Q: What does PET-MAD-S 1.6 (machine-learned potential) give for indium tantalate (InTaO₄) (C2/m, monoclinic) (+1.5% uniaxial strain parallel to [010])?
A: The E(ε) − E(0) is 2.232 meV per atom and the uniaxial stress (tension positive) is 3.368 GPa.

Q: What does LDA give for calcium titanate (CaTiO₃) (R3̄, rhombohedral)?
A: The average volume per atom is 11.6 Å^3/atom.
In the lab, CaTiO3 (Pnma) shows a volume of 11.18 Å³/atom (diffraction).

Q: What does r2SCAN give for AlZnIrTi (F4̄3m, cubic) (-1% uniaxial strain parallel to [111])?
A: The average volume per atom is 14.2 Å^3/atom.

Q: What does r2SCAN give for BiAuBa₂ (Fm3̄m, cubic)?
A: The bulk modulus B is 33 GPa.

Task: estimate the r2SCAN result for MoTiCN (I4̄m2, tetragonal) (cell parameters taken from TiNbCN).
Answer: N(E) within ~0.2 eV of EF 0.605 states/eV per atom

Task: estimate the PBEsol result for LiAg2Si (Fm-3m).
Answer: N(E) within ~0.2 eV of EF 0.237 states/eV per atom, average vF 11.12 10⁵ m/s, direction-averaged ωp 7.274 eV and directionally averaged resistivity–mean free path product 10.50 10⁻¹⁶ Ω m²

Task: estimate the PBEsol+DMFT result for Mo (Im-3m) (+1.6% biaxial strain in the (110) plane).
Answer: largest persistent d-electron local moment in the paramagnet 0.070 μB, maximum instantaneous local moment of a d shell 1.751 μB and quasiparticle mass renormalization 1.104

Task: estimate the MGGAC result for Cd₄MgTe₅ (I4̄m2, tetragonal).
Answer: calculated minimum direct energy gap 2.350 eV